First-principles data

Cu5AgRu2 (P3m1); r2SCAN meta-GGA; average volume per atom 13.0 Å³ per atom
Al2In3Sb3P2 (C2/m); PET-MAD-S 1.6 (machine-learned potential); average volume per atom 23.1 Å³ per atom
Mg2HfZrRh2Ga2 (P-4m2), P-4m2 order with 67% unlike pairs; BEEF-vdW; average volume per atom 17.6 Å³ per atom
IrPdSi (P4/nmm); r2SCAN-L; average volume per atom 14.4 Å³ per atom
SnCuAu2 (Fm-3m); r2SCAN meta-GGA; average volume per atom 17.7 Å³ per atom
kesterite SnHgCu2S4; DFT (PBEsol); average volume per atom 21.0 Å³ per atom
VNi2CuS4 (P-42m); r2SCAN meta-GGA; average volume per atom 18.5 Å³ per atom
IrRuO4 (Pmn21); r2SCAN meta-GGA; average volume per atom 10.6 Å³ per atom
PdZr2Si2 (Immm); DFT (PBEsol); average volume per atom 16.7 Å³ per atom
Co3Pt2Mn (C2/m); HSE06 hybrid DFT (remark: doubtful: the cell isn't fully relaxed); average volume per atom 14.0 Å³ per atom
Al3PtCoPdHf3 (P-6); DFT (PBEsol); average volume per atom 16.4 Å³ per atom
MoN (P63/mmc), uniaxially strained by +2.4% along [1-100]; r2SCAN meta-GGA; average volume per atom 10.1 Å³ per atom [measured: unstrained MoN (P63mc): volume = 10.01 Å³/atom (diffraction)]